Simulation summary

- SnSiO4 in C2221, N substituting for O (site 1 of 2), 1 in 16: HSE06@PBE computed E_gap (HOMO-LUMO) 3.121 eV, total spin moment ms of the cell 1 μ_B, maximum site-projected spin moment 0.299 μ_B
- Cd4Se3S in #215: PBE+D3 θD^el 179.8 K
- MgZnSn2O6 in #146, Bi_{Sn} defect (site 2 of 2), on 1 of 8 sublattice sites: RPBE (remark: doubtful) computed largest energy gap near the Fermi level 0.948 eV
- NiAl6 in #166, (11-20) surface, 4.2 Å thin film: DFT-PBEsol computed energy band gap 0.00 eV
- InGaAlAs3 in #156, neutral V_{As} defect (next to 3 Al and 1 In), 24-atom supercell: PBE0 (remark: doubtful) total spin moment ms of the cell 0.500 μ_B, maximum site-projected spin moment 0.063 μ_B
- MgCdZnTe3 in P63mc, (10-10) surface, 11.6 Å film: DFT-PBEsol computed lowest direct band-gap energy E_dir 1.558 eV
- Li2HCl in #166: DFT-PBEsol lowest optical-branch frequency at the BZ center (negative for an imaginary mode) 219.4 cm-1
- ZnSiCl6 in #148, (10-10) surface, 5.3 Å thin film: PET-OMat-S (machine-learned potential) (remark: doubtful: the cells may differ in a second way, such as a distortion that only some of them made, so their differences needn't come from the stated change) surface formation energy -0.37 J m⁻²
- Ca2PI in R-3m, (11-20) surface, 17.2 Å film: PET-MAD-S 1.6 (machine-learned potential) surface formation energy 0.79 J m⁻²
- SnGeSi5C5 in #8: PET-OMat-S (machine-learned potential) formation energy from the elements 0.55 eV/atom
- AgAl in #166: PBE+D3 computed energy band gap 0.00 eV
- arsenopyrite FeAsS, (010) surface, 14.0 Å thin film: DFT-PBE (remark: doubtful) electron affinity 4.66 eV
- PdBiSb in #2: AM05 formation energy from the elements -0.24 eV/atom
- LiCu2P2 in #139, neutral Cu_{P} defect, 25-atom supercell, referenced to the pure elements: vdW-DF-C09 (remark: doubtful: it includes the strain energy of another functional's geometry) E_f 1.56 eV
- low-temperature orthorhombic La2CuO4, Ag_{Cu} defect, on 1 of 4 sublattice sites: r2SCAN+SOC density of electronic states g(E) within roughly 0.4 eV on either side of the Fermi level 0.128 states/eV per atom
- In2AlGaP4 in #8, (010) surface, 10.1 Å thin film: DFT-PBEsol (remark: doubtful: it includes the strain energy of another functional's geometry) surface formation energy 0.79 J m⁻²
- CoAuSe4 in #14, (010) surface, 12.0 Å thin film: RPBE work function φ 4.85 eV
- fcc In: DFT-PBE density of electronic states g(E) within roughly 0.4 eV on either side of the Fermi level 0.444 states/eV per atom
- Si3P4 in I-43d, neutral Si vacancy, 28-atom cell, Si-rich: DFT-PBEsol (remark: doubtful: it includes the strain energy of another functional's geometry) E_f 0.61 eV
- YSb, (001) thin film, thickness ≈ 9 Å, Lu substituted for the outermost Y: DFT-HSE06 work function φ 4.12 eV
- ScIn2AlGa2N6 in #8: SCAN computed energy band gap 1.50 eV
- SnPt2S2Te3Se, ultrathin sheet: DFT-HSE06 (remark: doubtful) electron affinity 4.03 eV
- Co8As3P in #6: DFT-PBEsol computed energy band gap 0.00 eV
- Hf3ZrSe8 in #10: rev-vdW-DF2 cell volume per atom 25.4 Å³ per atom
- TaNbP2 in #7: DFT-PBE cell volume per atom 16.0 Å³ per atom
- Mg2ZnCd5O8 in #8: DFT-r2SCAN conduction-band effective mass 0.19 m_e
- skippenite (Bi2Se2Te) in #166: PBE+D3(BJ) cell volume per atom 29.8 Å³ per atom [measured: volume 29.43 Å³/atom (diffraction)]
- HfSnZr2O6S2 in #42, Cu_{Zr} defect, on 1 of 4 sublattice sites: MACE-MPA-0 (machine-learned potential) substitution energy E_sub 7.95 eV
- β-GaS in P63/mmc, sheet, 2 layers: HSE06@PBE computed lowest direct band-gap energy E_dir 3.136 eV [measured: bulk GaS (P63/mmc): smallest direct gap 2.92 eV (modulated reflectance at room temperature)]
- HfZrSe4 in #11: DFT-r2SCAN computed lowest direct band-gap energy E_dir 1.012 eV
- Pd4S in #114, (100) surface, 5.1 Å thin film: DFT-r2SCAN (remark: doubtful: it includes the strain energy of another functional's geometry) surface formation energy 1.00 J m⁻²
- HfWN in #157, neutral V_{N} defect (site 1 of 2), 27-atom supercell, referenced to the pure elements: DFT (LDA) E_f 3.86 eV